Compound; Symmetry; Functional; Electrical resistivity at 300 K [μΩ-cm]; experimental value
ScHfBeAl3; R-3m; DFT (PBEsol); 44; -
HfOs; Pm-3m; DFT (PBEsol); 4; -
Ba3Ir4Ge4; I-43m; DFT (PBEsol); 68; -
rock-salt ScAs; Fm-3m; r2SCAN meta-GGA; 18; resistivity = 219 μΩ cm (powder, 300 K, four-lead)
YRhH4; Cmcm; DFT (PBEsol); 22; -
MgCu4In; F-43m; r2SCAN meta-GGA; 9; -
WCoP2; P63/mmc; DFT (PBEsol); 26; -
γ-Nb4N3; I4/mmm; r2SCAN meta-GGA; 36; NbN0.75 (alloy): resistivity = 109 μΩ cm (300 K)
YAl2Si2; P-3m1; DFT (PBEsol); 14; -
BaSn; Cmcm; r2SCAN meta-GGA; 68; -
Sc3Be8Si2P6; P-3m1; r2SCAN meta-GGA; 33; -
ThBiPo; I4/mmm; DFT (PBEsol); 33; -
CsCd2Sb2; I4/mmm; DFT (PBEsol); 61; -
Ca2YbGa2H2; I4/mmm; DFT (PBEsol); 39; -
HfZrC2; P4/mmm; DFT (PBEsol); 16; -
KCo2As2; I4/mmm; DFT (PBEsol); 24; -